When As (Cmce) is measured, a = 3.65, b = 11, c = 4.47 Å (diffraction, on the paper's own axes) and the density is 5.577 g/cm³ (arsenolamprite, calculated from X-ray cell). We ran PBE+D3(BJ) on black As and found that its cell length a is 3.744 Å, its unit-cell edge length b is 10.82 Å, its unit cell dimension c is 4.292 Å, its volumetric mass density is 5.724 g/cm³, its nearest-neighbor distance averaged over all atoms is 2.484 Å and its mean layer spacing is 5.410 Å.